{"compound": "face-centered cubic Pd(111)", "system": "6.7-Å-thick slab", "method": "GGA-PBEsol", "surface energy σ [J/m^2]": 1.74, "expt.": "Pd (fcc, Fm-3m): mean surface energy = 2.1 J/m²"}
{"compound": "matlockite (PbFCl)", "system": "(100) facet, 4.1-Å-thick slab", "method": "GGA-PBE", "E_vac − E_VBM [eV]": 7.24}
{"compound": "GaS", "system": "neutral antisite sulfur on the gallium sublattice in a sheet, periodic cell with 36 atoms", "method": "GGA-PBE", "vertical distance between the top and bottom atoms [Å]": 5.311, "average outward displacement of the defect's nearest neighbors [Å]": 0.157, "largest displacement of a host atom [Å]": 0.608}
{"compound": "CuPt-ordered GaAs0.5Sb0.5(11-20)", "system": "4.2-Å-thick slab", "method": "GGA-PBEsol", "surface energy σ [J/m^2]": 0.48}
{"compound": "PdNi", "space_group": "R-3m", "system": "indium atom occupying a palladium lattice site, dopant: In, 6.25%", "method": "DFT-LDA", "remark": "doubtful", "total magnetic moment per cell [μB]": 13.89}
{"compound": "ordered Mg0.5Cd0.25Zn0.25O(010)", "space_group": "Amm2", "system": "16.0-Å-thick slab", "method": "GGA-PBE", "electron affinity (EA) [eV]": 4.62}
{"compound": "ZrPtSi2", "space_group": "Pmc21", "system": "neutral Pt vacancy, 32-atom cell, from the pure elements", "method": "GGA-PBEsol", "defect formation enthalpy ΔHf [eV]": 2.47}
{"compound": "ZrGeSi4N8", "space_group": "Pm", "method": "r²SCAN", "theoretical bandgap energy [eV]": 3.03}
{"compound": "TaGe2", "space_group": "P6222", "method": "GGA-PBE", "DOS within ~0.4 eV of EF [states/eV per atom]": 0.335}
{"compound": "In2AlAs3(11-20)", "space_group": "P3m1", "system": "8.4-Å-thick slab", "method": "HSE06@PBE", "electron affinity (EA) [eV]": 3.70}
{"compound": "β-Ga2Se3", "method": "MS2", "theoretical width of the largest electronic gap close to EF [eV]": 1.608, "theoretical occupied-unoccupied gap [eV]": 1.608, "expt.": "band gap = 1.98 eV (β, 300 K, electrical)"}
{"compound": "Re2C(10-10)", "space_group": "P63/mmc", "system": "9.9-Å-thick slab", "method": "PBEsol+SOC", "remark": "doubtful: it includes the strain energy of another functional's geometry", "surface energy σ [J/m^2]": 3.90}
{"compound": "HfPtSi", "space_group": "Pnma", "system": "titanium atom occupying a hafnium lattice site, 1 out of 8", "method": "HSE", "theoretical occupied-unoccupied gap [eV]": 0.000}
{"compound": "tetragonal ZrO2(100)", "system": "7.2-Å-thick slab", "method": "rigid-ion Morse (force field)", "remark": "doubtful", "surface energy σ [J/m^2]": 2.43, "expt.": "ZrO2 (tetragonal, P42/nmc): mean surface energy = 0.9 J/m² (powder, nanostructure, surface enthalpy, nanocrystalline, area from XRD crystallite size, oxide melt solution calorimetry)"}
{"compound": "ordered Hf0.5Ti0.5O2", "space_group": "I41md", "method": "HSE", "theoretical bandgap energy [eV]": 3.91, "expt.": "Hf0.5Ti0.5O2 (orthorhombic, Pbcn): optical gap = 3.42 eV (film, annealed, indirect allowed transition, XPS Hf:Ti 0.38:0.62, optical absorption)"}
{"compound": "ScAu2In", "system": "(110) thin film, approximately 7 Å thick, with Pd on the outermost Au sites", "method": "GGA-PBEsol", "remark": "doubtful", "DOS within ~0.2 eV of EF [states/eV per atom]": 0.551}
{"compound": "TiMoCu2", "space_group": "Pmn21", "method": "EAM (force field)", "frequency of the lowest Γ-point optical mode (negative values denote imaginary frequencies) [cm⁻¹]": -76.84}
{"compound": "Ca3SiO", "space_group": "Imma", "method": "SevenNet-0 (machine-learned potential)", "volume [A^3/atom]": 21.1, "expt.": "Ca3SiO (Pnma): volume = 20.98 Å³/atom (diffraction)"}
{"compound": "Ge5Si", "space_group": "P63mc", "system": "neutral germanium monovacancy (site 1 of 5), 36-atom supercell, Ge-rich conditions", "method": "MACE-MPA-0 (machine-learned potential)", "defect formation enthalpy ΔHf [eV]": 2.07}
{"compound": "CdZnSnO4", "space_group": "Imma", "system": "neutral oxygen monovacancy (next to 2 Cd, 1 Sn and 1 Zn), periodic cell with 28 atoms", "method": "HSE", "theoretical width of the largest electronic gap close to EF [eV]": 1.215, "theoretical occupied-unoccupied gap [eV]": 1.215}
{"compound": "WMo2", "space_group": "P-3m1", "system": "chromium atom occupying a tungsten lattice site, dopant: Cr, 16.7%", "method": "r²SCAN", "cell length a [Å]": 4.445, "lattice constant c [Å]": 2.726, "average bond length at the dopant site (8 nearest neighbors) [Å]": 2.699, "volume change per atom [%]": -1.593}
{"compound": "Al2GaAs3", "space_group": "Imm2", "method": "HSE", "theoretical bandgap energy [eV]": 2.12}
{"compound": "IrRh2Co9", "space_group": "P-62m", "method": "revPBE", "volume [A^3/atom]": 12.2}
{"compound": "ordered InP0.5As0.5", "space_group": "P-4m2", "system": "neutral phosphorus monovacancy, 32-atom supercell, referenced to the pure elements", "method": "DFT-LDA", "defect formation enthalpy ΔHf [eV]": 2.64}
{"compound": "ZrSi5N8", "space_group": "I-4", "method": "vdW-DF-cx", "theoretical width of the largest electronic gap close to EF [eV]": 3.250, "theoretical occupied-unoccupied gap [eV]": 3.250}
{"compound": "SiP", "system": "neutral phosphorus monovacancy (site 3 of 3) in a sheet, periodic cell with 36 atoms", "method": "GGA-PBEsol", "remark": "doubtful: the k-mesh, or the interpolation on it, may be too coarse", "work function [eV]": 5.25}
{"compound": "Fe(110)", "space_group": "Fm-3m", "system": "3.6-Å-thick slab", "method": "GGA-PBEsol", "remark": "doubtful", "work function [eV]": 4.57, "expt.": "Fe (phase not stated): work function = 4.5 eV (single crystal, (110) face, stepped surface)"}
{"compound": "ordered Si2.25Ge0.75N4", "space_group": "P1", "system": "neutral nitrogen monovacancy (site 8 of 16), periodic cell with 28 atoms", "method": "HSE06@PBE", "theoretical width of the largest electronic gap close to EF [eV]": 2.326, "theoretical occupied-unoccupied gap [eV]": 1.326, "total magnetic moment per cell [μB]": 1, "highest spin moment of any atom [μB]": 0.163}
{"compound": "ordered HfS0.5SeTe0.5", "space_group": "P3m1", "system": "arsenic atom occupying a tellurium lattice site, 1 out of 4", "method": "r²SCAN+D3(BJ)", "ΔE_sub [eV]": 1.01}
{"compound": "ordered In0.4Al0.6As0.8Sb0.2", "space_group": "R3m", "method": "PET-OMat-S (machine-learned potential)", "remark": "without LO-TO splitting", "ω_max(Γ) [cm⁻¹]": 359}
{"compound": "GeSi5N8", "space_group": "Pm", "system": "neutral N vacancy (site 7 of 8), 28-atom cell, from the pure elements", "method": "SevenNet-l3i5+D3(BJ) (machine-learned potential)", "defect formation enthalpy ΔHf [eV]": 2.80}
{"compound": "AlCl3", "space_group": "C2/m", "system": "free-standing 2D crystal, 3 ML", "method": "PBE0@PBE", "theoretical Eg (direct) [eV]": 7.546}